TiBiO3 (No. 148) / HSE06 / calculated lowest direct band-gap energy E_dir 1.682 eV
CsPt2Se3 (R-3m) / TPSS / calculated lowest direct band-gap energy E_dir 1.118 eV
SnGeSSe (No. 160) / GW (G0W0 from PBE) (remark: doubtful: the gap is so narrow that the bands may be crossed or inverted) / calculated lowest direct band-gap energy E_dir 0.102 eV
W2Se3S, sheet, +0.5% biaxial strain in its plane / HSE06 / calculated lowest direct band-gap energy E_dir 2.200 eV
3C-aluminum nitride, ε_biax = -1% in the (111) plane / PBEsol / calculated lowest direct band-gap energy E_dir 4.171 eV [experimental value: AlN (F-43m): smallest direct gap 5.93 eV (film, spectroscopic ellipsometry)]
MgZnO2 (R3m) / GW (G0W0 from PBEsol) / calculated lowest direct band-gap energy E_dir 3.249 eV [experimental value: MgZnO2 (alloy, P63mc): band gap 4.5 eV (film)]
SrMgF4 (strontium magnesium fluoride) (No. 123) / HSE06@PBE / calculated lowest direct band-gap energy E_dir 7.951 eV
GaAl2As3 (No. 156) / HSE06@PBE / calculated lowest direct band-gap energy E_dir 1.903 eV
cubic BaZrO3 (Pm-3m), -2.25% biaxial strain in the (001) plane / PBE / calculated lowest direct band-gap energy E_dir 3.338 eV [experimental value: unstrained BaZrO3 (cubic perovskite, Pm-3m): smallest direct gap 4.89 eV (UV-visible transmittance)]
WMoSe4, sheet, +1.5% uniaxial strain in its plane, at right angles to a shortest lattice vector, other dimensions held / PBE / calculated lowest direct band-gap energy E_dir 1.509 eV
Ti3SiO8 (No. 10) / LAK / calculated lowest direct band-gap energy E_dir 2.099 eV
Ga2PAs (No. 156), sheared by +1.5% between the [11-20] and [1-100] axes / HSE06@PBE / calculated lowest direct band-gap energy E_dir 1.563 eV [experimental value: GaP0.5As0.5 (alloy, F-43m): smallest direct gap 2.04 eV (polycrystal, 1e+17 carriers per cm³, 300 K, electroreflectance)]
Ge3Si7 (No. 8), sheared by +1.5% between the [001] and [010] axes / PBE / calculated lowest direct band-gap energy E_dir 0.956 eV
Co2GeS2Se (No. 4), ε_biax = -1.2% in the (010) plane / PBEsol (remark: doubtful: the gap is so narrow that the bands may be crossed or inverted) / calculated lowest direct band-gap energy E_dir 0.468 eV
Cs2PbSnCl6 (P4/m), -1% uniaxial strain along [110] / HSE06@PBE / calculated lowest direct band-gap energy E_dir 1.923 eV
Sr2HfSnO6 (No. 83) / HSE06@PBE / calculated lowest direct band-gap energy E_dir 5.364 eV
Sn2S3Se (P3m1) / PBE+D3(BJ) / calculated lowest direct band-gap energy E_dir 1.047 eV
InGa2P3 (I-4m2), on the lattice of InGa2As3 / HSE03 / calculated lowest direct band-gap energy E_dir 1.134 eV
Li2TaNbO6 (No. 146), -4.5% axial strain in the [11-20] direction / HSE06 / calculated lowest direct band-gap energy E_dir 4.928 eV
CsAsF6 (R-3), on the lattice of RbAsF6 / HSE06 / calculated lowest direct band-gap energy E_dir 8.063 eV
spinel silicon nitride, sheared by +3.6% between the [001] and [110] axes / HSE06@PBE / calculated lowest direct band-gap energy E_dir 4.223 eV [experimental value: unstrained Si3N4 (c (cubic), Fd-3m): band gap 4.8 eV]
KInClBr (No. 99) / GW (G0W0 from PBE) / calculated lowest direct band-gap energy E_dir 4.260 eV
Sr2OCl2 (Cmmm), on the lattice of Sr2OBr2 / HSE06@PBE / calculated lowest direct band-gap energy E_dir 5.153 eV
InAlAsSb (R3m), -1.5% uniaxial strain along [0001], other dimensions held / PBE (remark: doubtful: the gap is so narrow that the bands may be crossed or inverted) / calculated lowest direct band-gap energy E_dir 0.044 eV